{"compound": "trigonal SnSi3", "space_group": "#156", "system": "+1% biaxial strain in the (0001) plane", "method": "hybrid DFT (HSE06)", "calculated direct band gap [eV]": 0.616}
{"compound": "trigonal HfSiC2", "space_group": "#156", "system": "at 6 GPa", "method": "HSE06@PBE", "calculated direct band gap [eV]": 2.075}
{"compound": "zinc-blende BeS", "space_group": "F-43m", "system": "+1.5% uniaxial strain along [111]", "method": "GW (G₀W₀@PBE)", "calculated direct band gap [eV]": 7.027}
{"compound": "quartz (SiO2)", "space_group": "#152", "system": "-2.4% biaxial strain in the (0001) plane", "method": "PBE+D3", "calculated direct band gap [eV]": 6.212, "experiment": "unstrained SiO2 (P42/mnm): optical gap = 8.75 eV (single crystal, 290 K, optical absorption threshold)"}
{"compound": "wurtzite CdTe", "method": "HSE06@PBE", "calculated direct band gap [eV]": 1.498, "experiment": "CdTe (P63mc): band gap = 1.47 eV (film, UV-Vis absorption)"}
{"compound": "rock-salt SrS", "space_group": "Fm-3m", "system": "+2.4% uniaxial strain along [111], other dimensions held", "method": "DFT (r2SCAN)", "calculated direct band gap [eV]": 3.378, "experiment": "unstrained SrS (NaCl structure, Fm-3m): smallest direct gap = 4.83 eV (2 K, at X)"}
{"compound": "cubic Na2S", "method": "HSE06@PBE", "calculated direct band gap [eV]": 3.496}
{"compound": "rhombohedral GaBAs2", "space_group": "#160", "system": "+2.4% biaxial strain in the (0001) plane, other dimensions held", "method": "PBE0@PBE", "calculated direct band gap [eV]": 1.462}
{"compound": "pyrite-type RuS2", "space_group": "Pa-3", "method": "GW (G₀W₀@PBE)", "calculated direct band gap [eV]": 0.770, "experiment": "smallest direct gap = 1.85 eV"}
{"compound": "tetragonal InAl2Sb3", "space_group": "#119", "method": "PBE0@PBE", "calculated direct band gap [eV]": 2.063}
{"compound": "YScIn2N4", "space_group": "I-4m2", "method": "DFT-PBEsol", "calculated direct band gap [eV]": 1.301}
{"compound": "halite (NaCl)", "system": "at 4 GPa", "method": "HSE06@PBE", "calculated direct band gap [eV]": 7.027, "experiment": "NaCl (Fm-3m) at ambient pressure: band gap = 9.1 eV"}
{"compound": "cubic LiI", "space_group": "#225", "method": "GW (G₀W₀@PBE)", "calculated direct band gap [eV]": 6.106, "experiment": "band gap = 6.1 eV (rock salt, mostly low-temperature values)"}
{"compound": "trigonal InAlPAs", "space_group": "#156", "system": "+1.2% biaxial strain in the (0001) plane", "method": "HSE06@PBE", "calculated direct band gap [eV]": 1.874}
{"compound": "2H-SnS2", "space_group": "P-3m1", "system": "-0.5% biaxial strain in the (0001) plane", "method": "B3LYP", "calculated direct band gap [eV]": 3.088, "experiment": "unstrained SnS2 (CdI2 type (C6), P-3m1): smallest direct gap = 2.88 eV (direct transition, optical absorption)"}
{"compound": "defect chalcopyrite HgGa2Te4", "space_group": "#82", "method": "DFT-PBEsol", "calculated direct band gap [eV]": 0.716}
{"compound": "wurtzite AlN", "space_group": "P63mc", "method": "PBE0@PBE", "calculated direct band gap [eV]": 6.174, "experiment": "band gap = 6.2 eV (wurtzite, 298 K)"}
{"compound": "CaAl2Si2-type BaMg2As2", "space_group": "#164", "method": "DFT (LDA)", "calculated direct band gap [eV]": 1.474}
{"compound": "rhombohedral MgCdSe2", "space_group": "#166", "system": "on the lattice of MgZnSe2", "method": "PW91", "calculated direct band gap [eV]": 0.892}
{"compound": "fluorite CaF2", "method": "hybrid DFT (HSE06)", "calculated direct band gap [eV]": 9.757, "experiment": "smallest direct gap = 12.1 eV (far-UV reflectance)"}
{"compound": "cubic BAs", "system": "at 7.5 GPa", "method": "HSE06@PBE", "calculated direct band gap [eV]": 4.162, "experiment": "BAs (zinc blende, F-43m) at ambient pressure: smallest direct gap = 4.12 eV (300 K, spectroscopic ellipsometry)"}
{"compound": "cubic BaCl2", "space_group": "Fm-3m", "method": "HSE06@PBE", "calculated direct band gap [eV]": 6.942}
{"compound": "Si-I", "method": "PBE0@PBE", "calculated direct band gap [eV]": 3.913, "experiment": "smallest direct gap = 3.4 eV (diamond, approximate)"}
{"compound": "Al2PAs", "space_group": "R3m", "method": "PBE0", "calculated direct band gap [eV]": 3.634}